Relaxed structures from a DFT study of Ni on Hf's site in HfSiO4 (I41/amd)

They can include metastable forms and reference structures, such as a clean host or a free molecule. Learned potentials proposed many of the starting structures, and made any amorphous part.

A periodic cell (Hf15NiO64Si16, charge -2, atomic moments summing to 2 μB), relaxed in r2SCAN with forces of up to 0.18 eV/Å left:
96
Lattice="6.5812 -6.5812 5.9708 6.5812 6.5812 5.9708 -6.5812 -6.5812 5.9708" pbc="T T T"
O -1.22 -1.653 2.666
O 1.22 -1.653 2.667
Si 0 -1.651 3.739
Hf 3.293 1.65 3.73
O 3.309 -2.861 4.144
O 3.303 -0.431 4.14
O 0 -2.872 4.807
O 0.001 -0.429 4.809
Hf -0.001 -4.951 5.221
Si 3.318 -1.644 5.239
O -4.497 -4.941 5.636
O -2.07 -4.932 5.644
O 2.071 -4.933 5.643
O 4.497 -4.94 5.635
O 2.074 1.641 5.643
O 4.5 1.641 5.636
O 2.064 -1.65 6.281
O 4.508 -1.629 6.329
Ni 6.581 -1.577 6.387
Si -3.291 -4.934 6.719
Si 3.291 -4.934 6.718
Hf 0 -1.647 6.729
Si 3.292 1.642 6.719
Hf 6.583 4.935 6.719
O 0.001 -6.151 7.142
O 0.001 -3.723 7.127
O 6.581 -3.749 7.091
O 6.581 0.435 7.087
O 6.581 -6.18 7.163
O 6.581 2.868 7.152
O -3.292 -6.158 7.79
O 3.293 -6.156 7.791
O -3.285 -3.729 7.804
O 3.286 -3.73 7.805
O 3.281 0.439 7.807
O 3.298 2.864 7.791
Hf -3.29 -8.228 8.211
Hf 3.29 -8.228 8.215
Si 0 -4.93 8.216
Si 6.582 -4.911 8.197
Hf 3.365 -1.646 8.196
Si 6.582 1.604 8.192
O -1.222 -8.232 8.579
O 1.222 -8.232 8.578
O -1.219 -1.646 8.619
O 1.219 -1.646 8.619
O 5.262 -1.646 8.82
O 7.904 -1.646 8.824
O -1.224 -4.916 9.28
O 1.225 -4.916 9.279
O 5.366 -4.929 9.295
O 7.796 -4.928 9.297
O 5.366 1.625 9.289
O 7.796 1.625 9.291
Si 0.001 -8.233 9.656
Hf 3.288 -4.93 9.707
Si 0.001 -1.642 9.701
Si 6.581 -1.65 9.704
Hf 3.283 1.638 9.708
Hf 9.879 1.638 9.702
O 3.273 -9.442 10.115
O 3.279 -7.012 10.11
O 3.235 -2.88 10.142
O 9.93 -2.88 10.142
O 3.236 -0.414 10.14
O 9.93 -0.414 10.141
O 0 -6.963 10.65
O 0 -9.482 10.666
O -0.001 -2.863 10.788
O 6.581 -2.868 10.819
O -0.001 -0.425 10.789
O 6.581 -0.43 10.82
Hf 0.002 -11.466 11.234
Si 3.263 -8.225 11.21
Hf 0.003 -4.972 11.22
Hf 6.58 -4.928 11.193
Si 3.272 -1.646 11.19
Si 9.892 -1.647 11.191
O 2.081 -4.939 11.608
O 4.509 -4.941 11.616
O 4.518 -8.231 12.25
O 2.074 -8.211 12.299
O 2.071 -1.647 12.292
O 4.496 -1.646 12.26
O 8.667 -1.646 12.26
O 11.092 -1.648 12.294
Si 3.289 -4.94 12.691
Hf 6.58 -1.649 12.666
O 6.582 -6.152 13.099
O 6.582 -3.725 13.11
O 3.3 -6.143 13.778
O 3.284 -3.716 13.762
Hf 3.216 -8.226 14.162
Si 6.581 -4.943 14.188
O 7.806 -4.95 15.25
O 5.357 -4.95 15.251

A periodic cell (Hf15NiO64Si16), relaxed in r2SCAN with forces of up to 0.11 eV/Å left:
96
Lattice="6.5812 -6.5812 5.9708 6.5812 6.5812 5.9708 -6.5812 -6.5812 5.9708" pbc="T T T"
O -1.217 -1.648 2.64
O 1.216 -1.648 2.64
Si 0 -1.649 3.715
Hf 3.296 1.637 3.733
O 3.343 -2.863 4.157
O 3.346 -0.436 4.157
O 0 -2.86 4.802
O 0 -0.44 4.805
Hf 0 -4.922 5.24
Si 3.4 -1.65 5.247
O -4.508 -4.942 5.634
O -2.076 -4.934 5.649
O 2.076 -4.935 5.647
O 4.508 -4.941 5.633
O 2.077 1.636 5.647
O 4.509 1.643 5.633
O 2.135 -1.649 6.299
O 4.584 -1.65 6.383
Si -3.301 -4.938 6.721
Si 3.3 -4.938 6.72
Hf 0 -1.649 6.69
Si 3.301 1.64 6.72
Hf 6.583 4.934 6.704
O 0 -6.136 7.148
O 6.581 -6.056 7.132
O 0 -3.704 7.109
O 6.581 2.762 7.133
O 6.583 -3.579 7.174
Ni 6.587 -1.649 7.216
O 6.583 0.282 7.171
O -3.299 -6.156 7.803
O 3.3 -6.155 7.803
O -3.306 -3.721 7.799
O 3.306 -3.723 7.799
O 3.305 0.424 7.799
O 3.301 2.856 7.803
Hf -3.272 -8.231 8.218
Hf 3.271 -8.23 8.221
Si 0 -4.908 8.21
Si 6.582 -4.854 8.227
Hf 3.258 -1.65 8.193
Si 6.582 1.557 8.225
O -1.216 -8.233 8.599
O 1.215 -8.233 8.598
O -1.208 -1.65 8.612
O 1.209 -1.65 8.611
O 5.395 -1.647 8.671
O 7.77 -1.646 8.675
O -1.229 -4.859 9.267
O 1.229 -4.858 9.266
O 5.365 -4.901 9.307
O 7.797 -4.902 9.309
O 5.366 1.6 9.307
O 7.797 1.601 9.309
Si 0 -8.23 9.716
Hf 3.284 -4.943 9.708
Si 0.001 -1.649 9.711
Hf 3.283 1.645 9.709
Hf 9.879 1.646 9.705
Si 6.58 -1.649 9.808
O 3.237 -9.444 10.128
O 3.234 -7.017 10.129
O 3.318 -2.858 10.106
O 9.847 -2.857 10.107
O 3.318 -0.44 10.106
O 9.847 -0.441 10.107
O 0 -9.549 10.604
O 0 -6.906 10.595
O -0.001 -2.862 10.798
O 6.581 -2.876 10.827
O -0.001 -0.435 10.796
O 6.581 -0.423 10.83
Hf 0.001 -11.459 11.164
Si 3.179 -8.231 11.218
Hf 0.002 -5.002 11.164
Hf 6.58 -4.958 11.209
Si 3.296 -1.649 11.197
Si 9.868 -1.649 11.198
O 2.073 -4.938 11.604
O 4.505 -4.946 11.619
O 4.444 -8.231 12.27
O 2.074 -1.649 12.266
O 4.511 -1.649 12.274
O 8.652 -1.649 12.274
O 11.09 -1.649 12.267
O 1.994 -8.231 12.354
Si 3.281 -4.942 12.692
Hf 6.58 -1.65 12.759
O 6.582 -6.176 13.08
O 6.582 -3.745 13.114
O 3.276 -6.159 13.77
O 3.28 -3.724 13.774
Hf 3.325 -8.23 14.163
Si 6.581 -4.971 14.179
O 5.353 -5.016 15.237
O 7.81 -5.016 15.236

A periodic cell (Hf15NiO64Si16, atomic moments summing to 1.9 μB), relaxed in r2SCAN with forces of up to 0.16 eV/Å left:
96
Lattice="6.5812 -6.5812 5.9708 6.5812 6.5812 5.9708 -6.5812 -6.5812 5.9708" pbc="T T T"
O -1.216 -1.669 2.665
O 1.217 -1.668 2.665
Si 0 -1.663 3.741
Hf 3.292 1.649 3.733
O 3.329 -0.431 4.136
O 3.331 -2.858 4.155
O 0 -2.877 4.817
O 0 -0.452 4.831
Hf 0.001 -4.946 5.222
Si 3.373 -1.635 5.233
O -4.502 -4.948 5.643
O -2.072 -4.932 5.637
O 2.072 -4.932 5.638
O 4.503 -4.949 5.645
O 2.076 1.639 5.643
O 4.506 1.642 5.635
O 2.142 -1.645 6.305
O 4.608 -1.593 6.313
Ni 6.582 -1.476 6.266
Si -3.288 -4.935 6.721
Si 3.288 -4.935 6.722
Hf 0.001 -1.649 6.722
Si 3.295 1.643 6.72
Hf 6.581 4.911 6.727
O 0 -6.152 7.15
O 6.582 -3.763 7.108
O 0 -3.714 7.115
O 6.582 0.34 7.06
O 6.583 2.788 7.137
O 6.582 -6.197 7.154
O -3.283 -6.154 7.796
O 3.282 -6.155 7.796
O -3.303 -3.716 7.794
O 3.303 -3.716 7.794
O 3.278 0.434 7.807
O 3.302 2.862 7.8
Hf -3.297 -8.228 8.208
Hf 3.298 -8.228 8.207
Si 0 -4.918 8.208
Si 6.582 -4.946 8.208
Hf 3.304 -1.643 8.209
Si 6.582 1.531 8.187
O -1.219 -8.265 8.584
O 1.219 -8.265 8.585
O -1.212 -1.644 8.611
O 1.213 -1.644 8.611
O 5.281 -1.636 8.809
O 7.882 -1.636 8.811
O 5.367 -4.952 9.299
O 7.796 -4.951 9.298
O -1.224 -4.886 9.274
O 1.224 -4.886 9.275
O 5.369 1.579 9.281
O 7.795 1.579 9.28
Si 0 -8.201 9.638
Hf 3.29 -4.932 9.701
Si 6.581 -1.662 9.737
Si 0 -1.629 9.701
Hf 3.288 1.649 9.704
Hf 9.875 1.649 9.706
O 3.251 -9.439 10.126
O 3.253 -7.012 10.108
O 3.257 -2.866 10.123
O 9.906 -2.867 10.123
O 3.251 -0.424 10.128
O 9.912 -0.424 10.128
O 0 -6.914 10.604
O 0 -9.358 10.806
O 6.581 -2.884 10.812
O 0.001 -2.844 10.791
O 0 -0.417 10.785
O 6.582 -0.443 10.824
Si 3.209 -8.216 11.205
Hf -0.001 -4.912 11.185
Hf 6.582 -4.949 11.205
Si 9.888 -1.65 11.197
Si 3.275 -1.65 11.197
Hf 0 -11.504 11.252
O 2.076 -4.939 11.605
O 4.505 -4.942 11.613
O 1.974 -8.174 12.285
O 4.44 -8.225 12.277
O 2.069 -1.654 12.288
O 11.094 -1.655 12.288
O 4.502 -1.646 12.26
O 8.661 -1.647 12.259
Si 3.286 -4.938 12.69
Hf 6.582 -1.659 12.672
O 6.581 -6.159 13.122
O 6.581 -3.734 13.099
O 3.303 -6.146 13.778
O 3.279 -3.72 13.77
Hf 3.278 -8.225 14.181
Si 6.582 -4.933 14.196
O 5.368 -4.899 15.278
O 7.794 -4.899 15.278

A periodic cell (Hf15NiO64Si16, charge +2), relaxed in r2SCAN with forces of up to 0.20 eV/Å left:
96
Lattice="6.5812 -6.5812 5.9708 6.5812 6.5812 5.9708 -6.5812 -6.5812 5.9708" pbc="T T T"
O -1.21 -1.66 2.656
O 1.223 -1.642 2.663
Si -0.001 -1.648 3.734
Hf 3.285 1.618 3.744
O 3.381 -2.854 4.15
O 3.35 -0.434 4.173
O -0.01 -2.842 4.846
O -0.018 -0.45 4.833
Hf -0.007 -4.923 5.233
Si 3.433 -1.654 5.243
O -4.523 -4.907 5.65
O 2.071 -4.889 5.631
O 4.504 -4.94 5.623
O 2.088 1.634 5.645
O 4.529 1.625 5.634
O -2.086 -4.908 5.655
O 2.177 -1.662 6.311
O 4.631 -1.619 6.375
Si -3.307 -4.91 6.734
Si 3.295 -4.918 6.706
Hf 0.129 -1.655 6.688
Si 3.313 1.632 6.722
Hf 6.613 4.962 6.743
O 0.038 -6.141 7.112
O 6.578 -6.051 7.139
O 6.58 -3.563 7.148
O 6.475 0.32 7.141
O 6.588 2.783 7.122
O -0.028 -3.702 7.15
Ni 6.442 -1.63 7.184
O -3.298 -6.14 7.809
O 3.294 -6.141 7.774
O -3.324 -3.701 7.837
O 3.314 -3.703 7.797
O 3.312 0.416 7.804
O 3.325 2.854 7.795
Hf -3.272 -8.218 8.227
Hf 3.308 -8.224 8.168
Si 0.012 -4.942 8.208
Si 6.583 -4.835 8.223
Hf 3.286 -1.637 8.23
Si 6.556 1.577 8.225
O 1.237 -8.322 8.532
O 7.788 -1.629 8.528
O -1.188 -8.087 8.643
O 1.25 -1.655 8.616
O -1.153 -1.645 8.585
O 5.406 -1.674 8.696
O -1.179 -5.017 9.326
O 1.226 -4.899 9.29
O 5.371 -4.877 9.306
O 7.797 -4.902 9.307
O 5.353 1.636 9.318
O 7.782 1.611 9.292
Si 0.049 -8.409 9.618
Hf 3.304 -4.907 9.688
Si 0.044 -1.649 9.706
Hf 3.267 1.648 9.712
Hf 9.872 1.661 9.702
Si 6.67 -1.649 9.756
O 3.232 -6.977 10.039
O 3.12 -9.428 10.101
O 9.92 -2.861 10.141
O 3.325 -2.843 10.12
O 3.327 -0.429 10.122
O 9.879 -0.44 10.134
O -0.112 -9.641 10.555
O 0.493 -7.148 10.731
O 0.014 -2.867 10.786
O 6.664 -2.864 10.798
O 0.024 -0.461 10.806
O 6.639 -0.425 10.783
Si 3.024 -8.165 11.084
Hf -0.017 -11.536 11.159
Hf 6.581 -4.953 11.208
Hf 0.019 -4.876 11.191
Si 3.316 -1.637 11.215
Si 9.912 -1.647 11.224
O 4.499 -4.966 11.616
O 2.067 -4.943 11.616
O 1.33 -7.847 11.726
O 3.998 -8.223 12.336
O 2.091 -1.645 12.283
O 4.534 -1.645 12.289
O 8.683 -1.645 12.265
O 11.13 -1.642 12.286
Si 3.284 -4.952 12.703
Hf 6.605 -1.644 12.698
O 6.596 -6.195 13.067
O 6.542 -3.745 13.116
O 3.216 -6.173 13.785
O 3.306 -3.723 13.777
Si 6.568 -4.992 14.17
Hf 3.42 -8.22 14.311
O 5.335 -5.091 15.218
O 7.798 -5.029 15.23

A periodic cell (Hf15NiO64Si16, charge -4), relaxed in r2SCAN with forces of up to 0.29 eV/Å left:
96
Lattice="6.5812 -6.5812 5.9708 6.5812 6.5812 5.9708 -6.5812 -6.5812 5.9708" pbc="T T T"
O -1.217 -1.613 2.657
O 1.238 -1.615 2.684
Si -0.004 -1.641 3.73
Hf 3.297 1.655 3.729
O 3.285 -2.855 4.135
O 3.289 -0.424 4.139
O -0.014 -2.885 4.768
O -0.039 -0.422 4.802
Hf 0.003 -4.952 5.226
Si 3.257 -1.641 5.242
O -4.475 -5.024 5.624
O 4.491 -4.965 5.644
O 4.478 1.659 5.625
O -2.059 -4.927 5.663
O 2.073 -4.932 5.652
O 2.058 1.63 5.65
O 1.953 -1.652 6.214
O 4.384 -1.635 6.36
Si -3.29 -4.932 6.722
Si 3.291 -4.942 6.728
Hf -0.05 -1.658 6.707
Si 3.283 1.635 6.715
Hf 6.594 4.943 6.722
O 6.607 -3.791 7.084
O 0.015 -3.725 7.098
O 6.564 0.541 7.069
O 6.572 -6.207 7.182
O 0.006 -6.142 7.163
O 6.586 2.962 7.236
O 3.282 -6.165 7.795
O -3.274 -6.142 7.806
O -3.355 -3.705 7.781
O 3.286 -3.743 7.813
O 3.266 0.443 7.811
O 3.297 2.86 7.776
Hf -3.249 -8.218 8.223
Hf 3.289 -8.239 8.232
Si -0.007 -4.907 8.224
Si 6.581 -4.93 8.2
Hf 3.406 -1.654 8.155
Si 6.586 1.648 8.203
O 1.218 -8.268 8.571
O -1.199 -8.222 8.57
O -1.202 -1.658 8.628
O 1.238 -1.665 8.62
O 5.253 -1.661 8.865
O 7.943 -1.662 8.913
O -1.274 -4.778 9.214
O 1.233 -4.852 9.262
O 5.36 -4.93 9.294
O 7.788 -4.939 9.307
O 5.373 1.614 9.306
O 7.805 1.626 9.304
Si 0.041 -8.2 9.743
Hf 3.269 -4.945 9.715
Si 0.028 -1.663 9.704
Si 6.585 -1.653 9.721
Hf 3.296 1.627 9.702
Hf 9.89 1.648 9.714
O 3.396 -9.469 10.072
O 3.259 -7.028 10.102
O 3.254 -0.423 10.14
O 3.243 -2.902 10.17
O 9.939 -2.888 10.169
O 9.944 -0.411 10.172
O -0.15 -6.768 10.427
O -0.3 -9.604 10.525
O 0.011 -2.867 10.808
O 6.568 -2.875 10.842
O 0.02 -0.438 10.782
O 6.577 -0.431 10.842
Hf 0 -11.482 11.233
Si 3.157 -8.26 11.207
Hf 6.572 -4.931 11.2
Si 3.281 -1.651 11.19
Si 9.89 -1.652 11.209
Hf -0.011 -5.015 11.264
O 4.508 -4.964 11.627
O 2.089 -4.939 11.621
Ni 0.953 -8.922 11.71
O 4.505 -8.299 12.208
O 8.663 -1.652 12.268
O 2.085 -1.633 12.298
O 4.502 -1.64 12.265
O 11.093 -1.647 12.302
O 2.197 -7.876 12.495
Si 3.293 -4.942 12.706
Hf 6.576 -1.65 12.716
O 6.588 -6.165 13.098
O 6.563 -3.745 13.119
O 3.351 -6.103 13.835
O 3.288 -3.7 13.757
Hf 3.24 -8.194 14.219
Si 6.575 -4.962 14.195
O 5.346 -5.043 15.238
O 7.808 -4.945 15.249

A periodic cell (Hf15NiO64Si16, charge -3, atomic moments summing to 1 μB), relaxed in r2SCAN with forces of up to 0.16 eV/Å left:
96
Lattice="6.5812 -6.5812 5.9708 6.5812 6.5812 5.9708 -6.5812 -6.5812 5.9708" pbc="T T T"
O -1.226 -1.648 2.67
O 1.227 -1.648 2.671
Si 0 -1.647 3.732
Hf 3.298 1.654 3.728
O 3.315 -2.861 4.143
O 3.314 -0.432 4.143
O 0 -2.872 4.794
O 0 -0.421 4.794
Hf 0 -4.95 5.218
Si 3.319 -1.646 5.247
O -4.496 -4.94 5.631
O -2.071 -4.931 5.645
O 2.072 -4.931 5.644
O 4.497 -4.94 5.63
O 2.072 1.639 5.644
O 4.497 1.647 5.63
O 2.038 -1.647 6.26
O 4.469 -1.645 6.366
Si -3.294 -4.933 6.717
Si 3.295 -4.933 6.716
Hf 0 -1.645 6.718
Ni 6.583 -1.638 6.698
Si 3.295 1.641 6.716
Hf 6.583 4.937 6.716
O 0 -6.142 7.145
O 6.582 -3.763 7.066
O 0.001 -3.719 7.109
O 6.582 0.471 7.067
O 6.581 -6.193 7.177
O 6.581 2.9 7.174
O -3.295 -6.156 7.788
O 3.296 -6.155 7.789
O -3.289 -3.73 7.802
O 3.289 -3.731 7.802
O 3.29 0.439 7.802
O 3.296 2.863 7.789
Hf -3.279 -8.227 8.213
Hf 3.279 -8.227 8.215
Si 0 -4.917 8.214
Si 6.582 -4.911 8.187
Hf 3.362 -1.646 8.19
Si 6.582 1.619 8.187
O -1.223 -8.226 8.568
O 1.223 -8.226 8.568
O -1.218 -1.646 8.615
O 1.217 -1.646 8.614
O 5.229 -1.648 8.892
O 7.933 -1.648 8.891
O -1.237 -4.866 9.255
O 1.238 -4.866 9.254
O 5.367 -4.915 9.29
O 7.796 -4.915 9.291
O 5.366 1.623 9.29
O 7.797 1.624 9.291
Si 0 -8.228 9.68
Hf 3.283 -4.927 9.704
Si 0 -1.646 9.701
Si 6.581 -1.647 9.724
Hf 3.28 1.634 9.704
Hf 9.883 1.634 9.7
O 3.268 -9.443 10.113
O 3.269 -7.013 10.114
O 3.219 -2.883 10.149
O 9.944 -2.883 10.149
O 3.221 -0.409 10.149
O 9.942 -0.41 10.148
O -0.001 -9.583 10.509
O -0.001 -6.875 10.512
O 0 -2.864 10.788
O 6.582 -2.869 10.837
O 0 -0.43 10.789
O 6.582 -0.423 10.835
Hf 0.001 -11.45 11.217
Si 3.263 -8.228 11.217
Hf 0.002 -5.006 11.215
Hf 6.581 -4.924 11.188
Si 3.271 -1.646 11.19
Si 9.892 -1.646 11.19
O 2.085 -4.935 11.602
O 4.51 -4.942 11.616
O 4.543 -8.229 12.23
O 2.112 -8.226 12.335
O 2.074 -1.646 12.296
O 4.497 -1.646 12.258
O 8.667 -1.646 12.259
O 11.089 -1.646 12.296
Si 3.287 -4.941 12.688
Hf 6.581 -1.647 12.686
O 6.582 -6.153 13.078
O 6.582 -3.731 13.118
O 3.292 -6.144 13.773
O 3.286 -3.718 13.76
Hf 3.218 -8.227 14.158
Si 6.582 -4.957 14.185
O 5.344 -5.01 15.226
O 7.819 -5.009 15.225

A periodic cell (Hf15NiO64Si16, charge -1, atomic moments summing to 1 μB), relaxed in r2SCAN with forces of up to 0.13 eV/Å left:
96
Lattice="6.5812 -6.5812 5.9708 6.5812 6.5812 5.9708 -6.5812 -6.5812 5.9708" pbc="T T T"
O -1.217 -1.664 2.673
O 1.218 -1.664 2.673
Si 0 -1.658 3.749
Hf 3.29 1.653 3.73
O 3.336 -2.861 4.146
O 3.335 -0.429 4.134
O 0 -2.874 4.824
O 0 -0.444 4.832
Hf 0 -4.961 5.22
Si 3.38 -1.639 5.226
O -4.5 -4.938 5.639
O -2.073 -4.927 5.641
O 2.074 -4.928 5.639
O 4.501 -4.938 5.638
O 2.077 1.636 5.643
O 4.506 1.638 5.637
O 2.158 -1.646 6.304
O 4.631 -1.613 6.292
Ni 6.582 -1.557 6.293
Si -3.292 -4.93 6.721
Si 3.292 -4.93 6.72
Hf 0 -1.647 6.729
Si 3.296 1.639 6.72
Hf 6.583 4.923 6.735
O 0 -6.152 7.144
O 0 -3.715 7.122
O 6.581 -3.742 7.087
O 6.581 0.361 7.064
O 6.581 2.807 7.141
O 6.581 -6.176 7.156
O -3.289 -6.154 7.792
O 3.289 -6.153 7.793
O -3.304 -3.718 7.801
O 3.304 -3.719 7.801
O 3.289 0.433 7.808
O 3.301 2.86 7.796
Hf -3.296 -8.229 8.207
Hf 3.296 -8.229 8.209
Si 0 -4.922 8.21
Si 6.582 -4.908 8.197
Hf 3.36 -1.644 8.235
Si 6.582 1.544 8.188
O -1.222 -8.252 8.576
O 1.222 -8.252 8.575
O -1.215 -1.645 8.611
O 1.215 -1.645 8.61
O 5.261 -1.643 8.819
O 7.902 -1.642 8.821
O -1.223 -4.9 9.276
O 1.224 -4.9 9.275
O 5.368 -4.935 9.296
O 7.795 -4.934 9.297
O 5.368 1.591 9.283
O 7.795 1.591 9.284
Si 0 -8.204 9.63
Hf 3.291 -4.927 9.705
Si 6.581 -1.655 9.703
Si 0.001 -1.635 9.698
Hf 3.285 1.638 9.709
Hf 9.878 1.638 9.704
O 3.246 -9.443 10.116
O 3.248 -7.009 10.105
O 3.226 -2.875 10.142
O 9.938 -2.875 10.142
O 3.219 -0.416 10.143
O 9.946 -0.417 10.143
O 0 -6.934 10.621
O 0 -9.393 10.759
O -0.001 -2.851 10.792
O 6.582 -2.873 10.815
O 0 -0.424 10.791
O 6.582 -0.438 10.822
Hf 0.002 -11.497 11.249
Si 3.202 -8.22 11.197
Hf 0.002 -4.936 11.194
Hf 6.58 -4.931 11.194
Si 3.264 -1.646 11.198
Si 9.899 -1.646 11.199
O 2.075 -4.944 11.608
O 4.505 -4.945 11.614
O 1.951 -8.193 12.262
O 4.424 -8.227 12.274
O 2.064 -1.652 12.299
O 11.1 -1.652 12.3
O 4.491 -1.646 12.263
O 8.673 -1.646 12.263
Hf 6.581 -1.655 12.65
Si 3.286 -4.942 12.692
O 6.582 -6.156 13.115
O 6.582 -3.728 13.1
O 3.293 -6.149 13.778
O 3.281 -3.721 13.767
Hf 3.221 -8.225 14.203
Si 6.581 -4.934 14.191
O 5.367 -4.912 15.27
O 7.796 -4.912 15.269

A periodic cell (Hf15NiO64Si16, charge -1, atomic moments summing to 2.9 μB), relaxed in r2SCAN with forces of up to 0.12 eV/Å left:
96
Lattice="6.5812 -6.5812 5.9708 6.5812 6.5812 5.9708 -6.5812 -6.5812 5.9708" pbc="T T T"
O -1.219 -1.657 2.667
O 1.22 -1.657 2.667
Si 0 -1.652 3.741
Hf 3.286 1.651 3.726
O 3.326 -2.864 4.144
O 3.321 -0.429 4.139
O 0 -2.871 4.814
O 0 -0.435 4.818
Hf 0 -4.956 5.22
Si 3.343 -1.644 5.226
O -4.5 -4.936 5.635
O -2.072 -4.931 5.638
O 2.073 -4.932 5.637
O 4.501 -4.936 5.634
O 2.079 1.639 5.637
O 4.512 1.632 5.638
O 2.116 -1.647 6.294
O 4.582 -1.627 6.3
Ni 6.582 -1.517 6.345
Si -3.291 -4.933 6.716
Si 3.292 -4.933 6.715
Hf 0 -1.644 6.724
Si 3.295 1.639 6.717
Hf 6.583 4.94 6.726
O 0.001 -6.148 7.136
O 0.001 -3.716 7.124
O 6.581 -3.732 7.086
O 6.581 0.395 7.081
O 6.581 2.838 7.136
O 6.581 -6.169 7.156
O -3.292 -6.154 7.791
O 3.292 -6.153 7.792
O -3.294 -3.721 7.796
O 3.295 -3.722 7.797
O 3.294 0.428 7.798
O 3.299 2.859 7.793
Hf -3.293 -8.229 8.202
Hf 3.293 -8.228 8.204
Si 0 -4.926 8.208
Si 6.582 -4.9 8.192
Hf 3.353 -1.649 8.225
Si 6.582 1.589 8.193
O -1.222 -8.229 8.574
O 1.223 -8.229 8.574
O -1.217 -1.641 8.613
O 1.218 -1.641 8.612
O 5.267 -1.641 8.8
O 7.897 -1.641 8.802
O -1.22 -4.916 9.28
O 1.221 -4.916 9.28
O 5.367 -4.927 9.291
O 7.796 -4.927 9.292
O 5.365 1.614 9.28
O 7.798 1.614 9.281
Si 0 -8.229 9.636
Hf 3.295 -4.93 9.701
Si 6.581 -1.65 9.697
Si 0.001 -1.63 9.696
Hf 3.281 1.634 9.705
Hf 9.881 1.634 9.701
O 3.257 -9.445 10.115
O 3.261 -7.009 10.109
O 3.229 -2.878 10.138
O 9.935 -2.878 10.138
O 3.228 -0.418 10.137
O 9.936 -0.419 10.137
O 0 -9.442 10.701
O 0 -6.97 10.662
O 0 -2.851 10.783
O 6.581 -2.868 10.808
O 0 -0.421 10.79
O 6.582 -0.432 10.811
Hf 0.002 -11.481 11.236
Si 3.239 -8.224 11.197
Hf 0.002 -4.926 11.192
Hf 6.581 -4.926 11.19
Si 3.268 -1.647 11.193
Si 9.896 -1.648 11.193
O 2.07 -4.95 11.61
O 4.503 -4.943 11.609
O 1.999 -8.209 12.27
O 4.467 -8.228 12.265
O 2.067 -1.651 12.293
O 11.097 -1.651 12.294
O 4.493 -1.647 12.259
O 8.671 -1.647 12.26
Hf 6.581 -1.649 12.649
Si 3.287 -4.943 12.688
O 6.582 -6.152 13.099
O 6.582 -3.724 13.102
O 3.287 -6.155 13.768
O 3.283 -3.722 13.763
Hf 3.229 -8.229 14.193
Si 6.581 -4.938 14.184
O 5.361 -4.935 15.255
O 7.802 -4.935 15.254

A periodic cell (Hf15NiO64Si16, charge +1, atomic moments summing to 1 μB), relaxed in r2SCAN with forces of up to 0.26 eV/Å left:
96
Lattice="6.5812 -6.5812 5.9708 6.5812 6.5812 5.9708 -6.5812 -6.5812 5.9708" pbc="T T T"
O -1.196 -1.668 2.645
O 1.228 -1.646 2.674
Si 0 -1.651 3.739
Hf 3.283 1.622 3.744
O 3.361 -2.852 4.144
O 3.329 -0.434 4.166
O -0.024 -2.848 4.846
O -0.03 -0.447 4.83
Hf -0.007 -4.941 5.225
Si 3.395 -1.652 5.246
O 2.069 -4.881 5.628
O 4.501 -4.929 5.621
O 2.088 1.631 5.644
O 4.527 1.617 5.633
O -4.52 -4.889 5.652
O -2.084 -4.908 5.653
O 2.135 -1.661 6.304
O 4.585 -1.627 6.361
Si -3.303 -4.907 6.733
Si 3.292 -4.91 6.704
Hf 0.107 -1.654 6.702
Si 3.312 1.628 6.72
Hf 6.617 4.954 6.746
O 0.04 -6.142 7.116
O 6.581 -6.064 7.142
O 6.559 -3.582 7.134
Ni 6.422 -1.647 7.147
O 6.493 0.317 7.12
O 6.59 2.782 7.122
O -0.035 -3.706 7.153
O -3.295 -6.139 7.806
O 3.294 -6.139 7.76
O -3.316 -3.705 7.84
O 3.304 -3.704 7.801
O 3.302 0.42 7.807
O 3.329 2.854 7.787
Hf -3.267 -8.217 8.229
Hf 3.321 -8.222 8.158
Si 0.013 -4.944 8.212
Si 6.581 -4.832 8.213
Hf 3.322 -1.634 8.24
Si 6.558 1.557 8.211
O 1.25 -8.321 8.524
O -1.179 -8.085 8.649
O 1.243 -1.653 8.614
O -1.171 -1.645 8.595
O 7.806 -1.648 8.58
O 5.326 -1.661 8.791
O -1.176 -5.028 9.331
O 1.229 -4.899 9.289
O 5.372 -4.872 9.304
O 7.797 -4.901 9.3
O 5.355 1.618 9.308
O 7.782 1.609 9.286
Si 0.067 -8.399 9.62
Hf 3.307 -4.894 9.685
Si 0.037 -1.651 9.705
Si 6.631 -1.652 9.745
Hf 3.27 1.644 9.708
Hf 9.869 1.66 9.699
O 3.302 -6.969 10.011
O 3.165 -9.419 10.085
O 3.272 -2.851 10.144
O 9.936 -2.866 10.148
O 3.276 -0.415 10.149
O 9.897 -0.434 10.142
O -0.093 -9.641 10.545
O 0.531 -7.138 10.707
O 0.015 -2.872 10.788
O 6.666 -2.864 10.817
O 0.024 -0.461 10.809
O 6.653 -0.429 10.801
Si 3.058 -8.146 11.064
Hf -0.016 -11.528 11.171
Hf 0.024 -4.893 11.206
Hf 6.58 -4.938 11.204
Si 3.303 -1.634 11.22
Si 9.918 -1.646 11.221
O 4.504 -4.96 11.619
O 2.074 -4.949 11.615
O 1.432 -7.844 11.677
O 4.013 -8.223 12.338
O 2.091 -1.644 12.307
O 4.531 -1.642 12.289
O 8.694 -1.646 12.266
O 11.137 -1.642 12.284
Si 3.288 -4.95 12.702
Hf 6.613 -1.646 12.677
O 6.589 -6.187 13.07
O 6.545 -3.742 13.125
O 3.219 -6.168 13.785
O 3.31 -3.721 13.776
Si 6.568 -4.988 14.177
Hf 3.364 -8.218 14.312
O 5.334 -5.085 15.222
O 7.801 -5.026 15.234
